First-principles data

Al1 Sb4 Sc2 Y1 [Pmmm], at 5 gigapascals
functional: PBEsol
near-Fermi-level density of states (DOS, window half-width ≈ 0.2 eV): 0.272 states/eV per atom

Ag1 Al2 Ni1 [R3m]
functional: EAM (force field)
remark: doubtful: it relaxed to a cell whose proportions differ from the given one's by over 8%
bulk modulus: 107 GPa

AgCu2Al [P-6m2]
functional: PET-OMat-S (machine-learned potential)
remark: without LO-TO splitting
highest-frequency Γ mode without LO–TO splitting: 326 cm⁻¹

Pt1 W1 [P4/mmm]
functional: r2SCAN
average volume per atom: 15.3 Å^3/atom

Al1 As2 Ga3 P2 [Pm], under biaxial strain of -0.8% in the (001) plane
functional: HSE06@PBE
calculated direct gap E$_g$,dir: 1.946 eV

Bi1 Br1 Ca2 [P-6m2]
functional: PBE
electron band mass: 0.10 m₀

MgHfAgTl [F-43m]
functional: PET-OMat-S (machine-learned potential)
heat of formation: 0.05 eV atom⁻¹

W2S3Se [P3m1]
functional: PBE+D3(BJ)
hole effective mass (harmonic mean over directions): 0.682 m₀

wurtzite magnesia [P6$_3$mc], at 6 gigapascals
functional: SCAN
average volume per atom: 10.5 Å^3/atom
lab value: MgO (Fm-3m) at ambient pressure: volume = 9.35 Å³/atom (300 K, diffraction)

In2 N1 P1 [P3m1]
functional: PBE
heat of formation: 0.10 eV atom⁻¹

Sc4Ga3N7 [C2/m]
functional: PBEsol
hole effective mass (harmonic mean over directions): 0.520 m₀

F2 H1 Sb1 [P4/mmm]
functional: LDA
average volume per atom: 19.3 Å^3/atom

InAs (indium(III) arsenide)
functional: AM05
remark: without LO-TO splitting
highest-frequency Γ mode without LO–TO splitting: 212 cm⁻¹
lab value: highest zone-centre phonon = 218.7 cm⁻¹ (zinc blende, 300 K, micro-Raman backscattering)

Ag1 Cu4 Ni1 Sn2 [R3m], at 4 gigapascals
functional: WC
average volume per atom: 14.0 Å^3/atom

In1 N3 Sc2 [C2/m]
functional: PBEsol
average volume per atom: 11.7 Å^3/atom

ordered Mg$_{0.5}$Zn$_{2.5}$Bi$_2$ [P-42m]
functional: revTPSS
remark: doubtful
near-Fermi-level density of states (DOS, window half-width ≈ 0.2 eV): 0.261 states/eV per atom

YSc2Al3N6 [C2/m], -1% biaxial strain in the (001) plane
functional: LDA
hole effective mass (harmonic mean over directions): 0.458 m₀

ZrSi [Cmcm]
functional: PBEsol
near-Fermi-level density of states (DOS, window half-width ≈ 0.4 eV): 0.449 states/eV per atom

vacancy-ordered double perovskite cesium hexachlorotitanate, applied [110]–[001] shear of +1.5%
functional: PBEsol
calculated direct gap E$_g$,dir: 2.255 eV

C3 Ge1 Si3 Sn1 [P3m1]
functional: LDA
near-Fermi-level density of states (DOS, window half-width ≈ 0.2 eV): 0.138 states/eV per atom

BN [P-6m2], -1% biaxial strain in the (0001) plane
functional: GFN1-xTB (tight binding)
remark: doubtful
hole effective mass (harmonic mean over directions): 1.813 m₀

HfTa3N4 [P-6m2]
functional: PBEsol
average volume per atom: 10.6 Å^3/atom

S4 W1 Zr1 [Pc]
functional: GFN1-xTB (tight binding)
wavenumber of the lowest-lying optical phonon at the Brillouin zone centre (negative if imaginary): 64.72 cm⁻¹

ordered In$_{0.25}$Al$_{0.75}$Sb [Pmm2]
functional: r2SCAN
heat of formation: 0.08 eV atom⁻¹